DFT results

orthorhombic ordered PbSe0.5Te0.5 (Pmmn), (100) facet, 17.7 Å thick
functional: HSE
calculated band-gap energy: 1.04 eV
measured: bulk PbSe0.5Te0.5 (alloy, Fm-3m): band gap = 0.3 eV (300 K, optical gap)

rhombohedral hafnium oxide (Hf4O) (R-3), neutral vacant Hf site (13-fold site), in the oxygen-rich limit, using a cell of 30 atoms
functional: SevenNet-0 (machine-learned potential)
formation enthalpy: 0.43 eV

SrCoRuGe2 (I-4m2), neutral Co vacancy, 25-atom cell
functional: HISS
D(E) averaged from about 0.4 eV below to about 0.4 eV above E_F: 0.358 states/eV per atom

triclinic Zn2Cd4STe5 (P1), Ga dopant on a Zn site (site 1 of 2), 1/6 substitution
functional: r²SCAN
unit-cell edge length a: 4.468 Å
b lattice parameter: 8.918 Å
c: 9.988 Å
doped-site bond distance d_avg, averaged over the 4 nearest neighbours: 2.765 Å
ΔV_atom/V_atom: 1.129 %

tetragonal calcium lanthanum selenide (CaLaSe2) (P4/mmm)
functional: r²SCAN
D(E) averaged from about 0.4 eV below to about 0.4 eV above E_F: 0.350 states/eV per atom

orthorhombic hafnium palladium bismuth antimonide (Hf3Pd4Bi2Sb2) (Fmm2), vanadium dopant on a Hf site (site 2 of 2), 1/9 substitution
functional: GGA-PBEsol
M_tot per cell: 1 Bohr magnetons
max. atomic spin moment m_s: 1.506 Bohr magnetons

Ru-Rh-Ni-Al compound Ru2Rh2NiAl5, (110) thin film, ~8 Å thick
functional: vdW-DF3-opt1
D(E) averaged from about 0.2 eV below to about 0.2 eV above E_F: 0.528 states/eV per atom

Heusler AlPd2Ti, (110) facet, 10.9 Å thick
functional: GGA-PBEsol
D(E) averaged from about 0.2 eV below to about 0.2 eV above E_F: 0.775 states/eV per atom

hexagonal niobium zinc aluminum carbide (Nb4ZnAlC2) (P-6m2), P dopant on a C site, 1/8 substitution
functional: GGA-PBEsol
substitution energy E_sub: 1.41 eV

NiCu2Sn4 (R-3m)
functional: GGA-PBEsol
average volume per atom: 19.1 Å3/atom

rhombohedral Y-Ni-Cu-Ga compound YNi2CuGa4 (R-3m)
functional: r²SCAN
ΔE_f: -0.42 eV per atom

cubic La-Sc-Al compound LaScAl2 (Fm-3m), neutral vacant Al site, supercell size: 64 atoms
functional: r²SCAN+SOC
D(E) averaged from about 0.4 eV below to about 0.4 eV above E_F: 0.502 states/eV per atom

monoclinic Sn5Ge8Si (Cm), neutral vacant Ge site (site 1 of 8), relative to the pure elements, supercell of 42 atoms
functional: PET-MAD-S 1.6 (machine-learned potential)
formation enthalpy: 1.86 eV

orthorhombic Ag-Cu compound AgCu5 (Cmmm), (010) facet, 5.5 Å thick
functional: r²SCAN
mean NN distance: 2.608 Å
film thickness (nucleus to nucleus): 3.699 Å
minimum interatomic distance: 2.608 Å

hexagonal ordered Mg0.5Zn0.5S0.5Se0.5 (P63mc), neutral vacant Mg site, supercell size: 32 atoms
functional: MS1
remark: doubtful: the moment doesn't fit the electron count, so bands are partly filled on this k-mesh
M_tot per cell: 1.618 Bohr magnetons
max. atomic spin moment m_s: 0.228 Bohr magnetons

orthorhombic AgAu2Y3CdMg2 (Amm2)
functional: LDA
remark: doubtful: it includes the strain energy of another functional's geometry
ΔE_f: -0.61 eV per atom